Calculated properties

At the EAM (force field) level, the (0001) surface of Ti3Al (P63/mmc) (9.2 Å film) shows a surface energy per unit area of 1.25 J/m^2.
According to PET-OMat-S (machine-learned potential), the (10-10) face of BaTaS3 (P6_3/mmc) (film thickness 12.0 Å) has a surface energy per unit area of 0.16 J/m^2.
At the PET-MAD-S 1.6 (machine-learned potential) level, the (110) face of KHg2 (Imma) (film thickness 6.5 Å) shows a surface energy per unit area of 0.33 J/m^2.
At the MACE-MPA-0 (machine-learned potential) level, the (010) surface of InGaN2 (R-3m) (4.8 Å film) shows a surface energy per unit area of 1.39 J/m^2.
According to DFT (PBEsol), CSi2 (Fddd) has an a-axis lattice constant of 4.574 Å, a b of 4.578 Å, a unit cell dimension c of 14.77 Å, a ρ of 2.930 g/cc, an average nearest-neighbor distance of 1.911 Å and an average bond length from C to its 4 closest atoms of 1.911 Å.
According to DFT (PBE), the (111) face of bcc iron (film thickness 11.3 Å) (remark: doubtful: it includes the strain energy of another functional's geometry) has a surface energy per unit area of 2.81 J/m^2. In experiments on Fe (Im-3m), the mean surface energy is 1.95 J/m².
At the rVV10 level, a neutral V_Mo center in 3R-molybdenum ditelluride (Mo-rich limit, 36-atom supercell) shows a formation enthalpy of 3.07 eV.
According to DFT (PBEsol), a P_O center (site 1 of 4) in GeSi3O8 (P2/m) (x_P = 6.25%) has an a-axis lattice constant of 4.302 Å, a b of 2.732 Å, a unit cell dimension c of 10.03 Å, a doped-site bond distance d_avg, averaged over the 3 nearest neighbours of 2.305 Å and a per-atom volume change ΔV/V0 of 19.09 %.
According to DFT (PBE), the (11-20) face of CdHgS2 (R3m) (film thickness 8.3 Å) has an electron affinity of 4.56 eV.
According to DFT (PBE), TaMnSi4 (C2/m) has a min. internuclear distance of 2.535 Å.
At the PET-MAD-S 1.6 (machine-learned potential) level, Ga2Al2SbAs3 (R3m) shows a formation energy from the elements of -0.43 eV/atom.
According to DFT (PBEsol), CdMg3ZnTe5 (Pm) has an effective mass of electrons of 0.13 mₑ.
At the DFT (PBEsol) level, the (11-20) face of Rb2PtC2 (P-3m1) (film thickness 11.0 Å) shows an electron affinity of 1.25 eV.
At the DFT (PBEsol) level, In5P4Sb (R3m) shows an a-axis lattice constant of 4.242 Å, a unit cell dimension c of 52.21 Å, a ρ of 5.018 g/cc, an average nearest-neighbor distance of 2.568 Å and a min. internuclear distance of 2.529 Å.
According to PBE0, an I_Se center in zinc-blende magnesium selenide (F-43m) (x_I = 12.5%) (remark: doubtful: the moment doesn't fit the electron count, so bands are partly filled on this k-mesh) has a calculated maximum bandgap in the neighbourhood of the Fermi energy of 2.074 eV, a calculated energy gap between occupied and unoccupied states of 0.000 eV, a net spin magnetization integrated over the cell of 0.750 μ_B and a maximum local spin moment of 0.019 μ_B. Measurements on undoped MgSe (zinc blende, F-43m) find a band gap of 4.05 eV (300 K).
At the PBE+D3 level, a two-dimensional crystal of Ga2SeS (P3m1) (layer number N = 1) shows a calculated band gap Eg of 2.23 eV.
At the TPSS level, a neutral C_i center in AgAl3 (P4/mmm) (32-atom simulation cell, -1% equibiaxial strain parallel to (001)) shows an electronic density of states near the Fermi level (within about 0.4 eV) of 0.306 states/eV per atom.
At the DFT-LDA level, a (111)-oriented slab of Fe3Pt (roughly 11 Å in thickness, outermost Fe sites occupied by Mn) shows an electronic density of states near the Fermi level (within about 0.2 eV) of 1.902 states/eV per atom, a DOS spin polarization near EF of 2.32 % and a maximum local spin moment of 2.721 μ_B.
According to r2SCAN meta-GGA, the (10-10) face of SiGe5C6 (P31m) (film thickness 14.3 Å) has a calculated Eg (direct) of 0.864 eV.
According to DFT-LDA, a neutral As_Ge center in GeAlAsSe (P4/mmm) (32-atom cell, chemical potentials of the pure elements) (remark: doubtful: it includes the strain energy of another functional's geometry) has a formation enthalpy of 0.46 eV.
At the PW91 level, Ta substituting for Sn in ilmenite-type MgSnO3 (R-3) (1 in 8) shows a calculated maximum bandgap in the neighbourhood of the Fermi energy of 2.836 eV and a calculated energy gap between occupied and unoccupied states of 0.000 eV. Experimentally, MgSnO3 (phase not stated) has an optical gap of 3.38 eV (film, direct allowed, spray-deposited from 1:1 Mg:Sn solution, annealed at 500 C, Tauc plot).
At the r²SCAN+D3(BJ) level, a two-dimensional crystal of MgSn2O3 (Cmme) (layer number N = 1) shows an electron affinity of 2.58 eV.
According to LDA+U, rhombohedral chromium trichloride (R-3) has a net magnetic moment μ of 0.75 μB per atom. Experimentally, it has a saturation moment per atom of 0.75 μB (rhombohedral low-temperature phase, in a saturating field, 2 K, magnetization).
At the DFT (PBEsol) level, a neutral Ti vacancy in rutile TiO2 (P42/mnm) (24-atom cell) (remark: doubtful: the moment doesn't fit the electron count, so bands are partly filled on this k-mesh) shows a calculated maximum bandgap in the neighbourhood of the Fermi energy of 1.727 eV and a calculated energy gap between occupied and unoccupied states of 0.000 eV. In experiments on undoped TiO2 (rutile, P42/mnm), the band gap is 3.0 eV (bulk).